Simulation summary

compound & space group & system & theory & remark & mean atomic volume [Å3/atom] & experimental value \\
\hline
rhombohedral In$_{2}$Te & R$\bar{3}$m & 8 GPa & PBEsol & - & 25.2 & - \\
GaAl2N3 & Cc & - & PBEsol & - & 10.8 & - \\
rhombohedral Cr$_{2}$Ge$_{2}$STe$_{3}$ & R3m & - & SevenNet-0 (machine-learned potential) & doubtful: it relaxed to a cell whose proportions differ from the given one's by over 8% & 23.2 & - \\
CsPS3 & Immm & - & PBEsol & - & 29.8 & - \\
trigonal Br$_{2}$Cs$_{3}$F & P$\bar{3}$m1 & - & r²SCAN & - & 40.2 & - \\
orthorhombic Ag$_{2}$STe & Cmc2$_{1}$ & - & PET-OMAD-S (machine-learned potential) & - & 23.6 & - \\
ScZnRhO4 & Imma & - & HSE06 & - & 11.3 & - \\
10H-ZnS & P63mc & -0.8% biaxial strain in the (0001) plane & r²SCAN & - & 19.4 & unstrained ZnS (10-layer polytype, P63mc): volume 19.76 Å³/atom (diffraction) \\